crystal, symmetry, system, theory, remark, result, experimental value
RbFe2As2, I4/mmm, -, r²SCAN, -, calculated Eg 0.15 eV, "band gap = 0 eV (a metal, no gap)"
Ti4MnRu3 (104), P4/mmm, -, r²SCAN, -, surface energy per unit area 2.53 J/m^2, -
Bi8ReAs7S24, P1, -, r²SCAN+rVV10, -, calculated density 5.55 g/cm^3; energy relative to competing phases 98 meV/atom; cohesive energy of the solid 3.34 eV per atom, -
argyrodite-type Ag7TaS6, Pc, -, r²SCAN, -, E_f -0.38 eV per atom, -
Ti3GaN (100), Pm-3m, -, r²SCAN, "on the TiGa side of (100), O next to Ti, H to Ga and Ti", "DFT-r2SCAN reaction barrier for H2O dissociation from the adsorbed molecular precursor 0.67 eV; H2O dissociated-state energy with the fragments next to each other (r2SCAN meta-GGA) -1.67 eV; ETS(H2O dissociation, r²SCAN) -0.327 eV", -
Li3Cu6Al, P21/m, -, r²SCAN, -, average volume per atom 12.4 A^3/atom, -
Mo7TcS16, Amm2, -, HSE06, -, calculated Eg 0.72 eV, -
211 MAX phase Ta2AlC, -, NSP calculation, r²SCAN, -, average volume per atom 14.3 A^3/atom, -
Sr2GdMoO6, P21/c, -, r²SCAN, -, average volume per atom 14.1 A^3/atom, -
La2MgGa6, P-3m1, -, r²SCAN, -, K0 68 GPa, -
ThCu2Al5, Immm, -, r²SCAN, -, calculated density 6.01 g/cm^3; energy relative to competing phases 8 meV/atom; cohesive energy of the solid 4.33 eV per atom; density of states at the Fermi energy 0.33 per eV per atom, -
La3In5O12, Ia-3d, -, HSE06, -, average volume per atom 14.9 A^3/atom, -
ReGaGe (110), P4/nmm, -, r²SCAN, -, surface energy per unit area 1.92 J/m^2, -
Al16SbAs15S48, Cm, -, optB86b-vdW, -, calculated density 3.10 g/cm^3; energy relative to competing phases 45 meV/atom, -
AgCuGa2O4, P-6m2, -, HSE06, -, calculated Eg 1.64 eV, -
Mo3Al2C, P4132, -, PBEsol, -, average volume per atom 13.2 A^3/atom, -
YNi4In6, I-42m, -, r²SCAN, -, calculated density 8.04 g/cm^3; energy relative to competing phases -5 meV/atom; cohesive energy of the solid 3.71 eV per atom; density of states at the Fermi energy 0.28 per eV per atom, -
Y4C7, P21/c, -, r²SCAN, -, average volume per atom 14.5 A^3/atom, -
Mg6Se5S, C2/m, -, "a hybrid's calculation of manganese's light (HSE06 ΔSCF on r²SCAN+U's structure, scaled to measurement)", -, Mn²⁺ emission energy 1.899 eV, -
La16MnPd31B32C16, I-42m, -, r²SCAN, the magnetic order is undecided, site magnetic moment (max.) 2.69 μB; saturation magnetisation μ_0M_s 0.02 T; magnitude of the spin polarization at the Fermi level 4 %, -
V12Ni, R-3m, -, r²SCAN, -, E_f 0.05 eV per atom, -
CdC6O4N2H2, P21/c, -, r²SCAN+rVV10, -, calculated density 2.86 g/cm^3; energy relative to competing phases 202 meV/atom; cohesive energy of the solid 5.43 eV per atom, -
SrGe4O9, P321, interstitial Mg, r²SCAN, with the framework broken, binding energy of an extra magnesium atom to the host lattice 1.38 eV, -
half-Heusler MgNiSb, -, -, r²SCAN+rVV10, -, net magnetization 0.00 Bohr magnetons per atom, -